Calculated properties

HSE06 run on Ag2Al2STe3 in C2, at 1.5 GPa finished: theoretical band gap = 2.21 eV
PBEsol run on TiZrGe in P4/nmm finished: lowest optical phonon at the zone centre (negative if imaginary) = 105.1 cm⁻¹, resistivity from phonons at 300 K (in the basal plane) = 38.12 μΩ cm, resistivity from phonons at 300 K (along c) = 47.56 μΩ cm, electron-phonon coupling constant λ = 0.479, electrons' mean free path at 300 K = 4.014 nm
r²SCAN run on MoS3 (molybdenum trisulphide) in Imma, +2% biaxial strain in the (001) plane finished: volume = 19.6 Å³/atom
vdW-DF2 run on full-Heusler MnCo2Al finished: lowest optical phonon at the zone centre (negative if imaginary) = 220.8 cm⁻¹
PBEsol run on NbTi2SiC4 in P3m1 finished: lowest optical phonon at the zone centre (negative if imaginary) = 88.13 cm⁻¹
PBEsol run on LaLuAg2Cu2Zn6 in Imm2 finished: density of states within about 0.4 eV of the Fermi level = 0.462 states/eV per atom, shear modulus (Hill average) = 41.10 GPa, Young's modulus (Hill average) = 108.3 GPa, highest zone-centre vibration of the computed cell = 242.3 cm⁻¹, energy of mixing from LaAgCuZn3 and LuAgCuZn3 in the P-6m2 structure = 7.173 meV/atom, Poisson's ratio (Hill average) = 0.317
HSE06 run on SrHg2Al2 in Fmmm finished: volume = 23.6 Å³/atom
r²SCAN run on Nb6Mo4CoRu in I4/mmm finished: volume = 16.3 Å³/atom
PET-OMat-S (machine-learned potential) run on Nb2Zn in I4/mcm finished: volume = 17.1 Å³/atom
PET-OMAD-S+D3(BJ) (machine-learned potential) run on K4HgSb2 in R-3m finished: bulk modulus = 15 GPa
PBEsol run on Ca2MgCo2 in Immm, on the lattice of Ca2MgRh2 (remark: without LO-TO splitting) finished: highest zone-center phonon frequency = 236 cm-1
PBEsol run on In2O3 in C2/m finished: lowest optical phonon at the zone centre (negative if imaginary) = 63.60 cm⁻¹
HSE06+D3 run on HOF in P212121 (remark: doubtful: two programs disagree under rVV10) finished: volume = 10.0 Å³/atom
r²SCAN run on MgSc2Pd3 in P4/mmm, +3.6% uniaxial strain along [110], other dimensions held finished: lowest optical phonon at the zone centre (negative if imaginary) = 71.02 cm⁻¹
PET-OMAD-S (machine-learned potential) run on W3P2N in R32 finished: formation energy = -0.25 eV/atom
AM05 run on CdAgZn in P-6m2 finished: volume = 17.0 Å³/atom
HSE06 run on TaPt in P4/nmm, +3% biaxial strain in the (100) plane finished: density of states within about 0.2 eV of the Fermi level = 0.331 states/eV per atom, mean Fermi velocity = 7.499 10⁵ m/s, energy relative to the unstrained cell = 20.06 meV/atom, mean in-plane stress, positive in tension = 6.515 GPa
PET-MAD-S 1.6 (machine-learned potential) run on Li2BaSbP in I4mm finished: bulk modulus = 38 GPa
HSE06+D3 run on Mg2Al2Te4Se in P-3m1, +1% uniaxial strain along [1-100], other dimensions held (remark: doubtful: the run may have ended in a false, metastable or unconverged electronic or spin state; without LO-TO splitting) finished: highest zone-center phonon frequency = 420 cm-1
EAM (force field) run on hcp Ru in P63/mmc, +3% uniaxial strain along [0001] (remark: without LO-TO splitting) finished: highest zone-center phonon frequency = 349 cm-1
r²SCAN+D4 run on K3RbCl4 in Cmmm finished: formation energy = -2.26 eV/atom
WC run on Ca2Rh3Ni in R-3m finished: theoretical band gap = 0.00 eV
HSE12s run on Nb2Mo3N5 in P-6m2 finished: density of states within about 0.2 eV of the Fermi level = 0.326 states/eV per atom
r²SCAN run on Y6Zn3AlGa2 in Immm, +3.6% uniaxial strain along [001], other dimensions held finished: lowest optical phonon at the zone centre (negative if imaginary) = 59.87 cm⁻¹
LDA run on chalcopyrite silver aluminium sulfide in I-42d finished: formation energy = -0.84 eV/atom
r²SCAN+D3(BJ) run on AgBO2 (silver metaborate) in C2/c finished: hole mass (harmonic mean over directions) = 1.922 m_e
r²SCAN run on L10 MnPd in P4/mmm, +1% biaxial strain in the (001) plane finished: density of states within about 0.4 eV of the Fermi level = 0.320 states/eV per atom, highest zone-centre vibration of the computed cell = 211.4 cm⁻¹, largest spin moment on one atom = 4.260 μB, energy relative to the unstrained cell = 0.984 meV/atom, mean in-plane stress, positive in tension = 0.948 GPa; vs experiment: unstrained MnPd (CuAuI type, P4/mmm): ordered moment = 4.4 μB (for Mn, 298 K, neutron diffraction)
PBEsol run on ZrNbAl6 in C2/m finished: volume = 16.4 Å³/atom
r²SCAN run on CaLa2Zn in P4/mmm, -0.8% biaxial strain in the (100) plane finished: volume = 33.7 Å³/atom
PBEsol run on LiMgLaPd2 in I-4m2 finished: formation energy = -0.58 eV/atom
r²SCAN run on RbLaSnBr6 in P312, -1% biaxial strain in the (11-20) plane finished: lattice constant a = 7.705 Å, lattice constant c = 7.181 Å, density = 3.660 g/cm³, mean distance to the nearest neighbour = 3.010 Å, shortest distance from Sn to its first shell of neighbours = 2.967 Å, longest distance from Sn to its first shell of neighbours = 2.994 Å
HSEsol run on gamma-cuprous bromide finished: theoretical smallest direct gap = 2.049 eV; vs experiment: band gap = 3.07 eV (1.6 K)